Computed values

Formula & Symmetry & Theory & Volume per atom [Å3/atom] & experimental value \\
\hline
C10H11NO2 & P21 & r2SCAN+rVV10 & 8.6 & volume = 9.42 Å³/atom (293 K, diffraction) \\
V2RuIr & Amm2 & r²SCAN & 13.6 & - \\
lithium chromium protactinium telluride (Li₃Cr₂PaTe₆) & C2/m & r2SCAN+rVV10 & 25.4 & - \\
C₁₆H₁₁Cl₄CsO₆ & P-1 & r2SCAN+rVV10 & 12.7 & volume = 13.37 Å³/atom (200 K, diffraction) \\
strontium bismuth telluride (Sr₄BiTe₃) & Pm-3m & r2SCAN+rVV10 & 37.5 & - \\
Mg₆MnPt₅ intermetallic & Immm & r²SCAN & 15.8 & - \\
Ni4Al & Imma & r²SCAN & 11.0 & - \\
C₂H₅ClCuO₄ & P2₁/c & r2SCAN+rVV10 & 10.0 & volume = 10.40 Å³/atom (100 K, diffraction) \\
barium silver tin antimonide (BaAg₂SnSb₂) & P-3m1 & r2SCAN+rVV10 & 27.6 & - \\
Ag₂TeO₃ (silver tellurite) & P2₁/c & r²SCAN & 15.3 & volume = 15.13 Å³/atom (diffraction) \\
TlS (thallium monosulfide) & R-3m & r2SCAN+rVV10 & 24.7 & TlS (I4/mcm): volume = 25.76 Å³/atom (diffraction) \\
Fe3Co3Ga2 & Pmmm & r²SCAN & 11.7 & - \\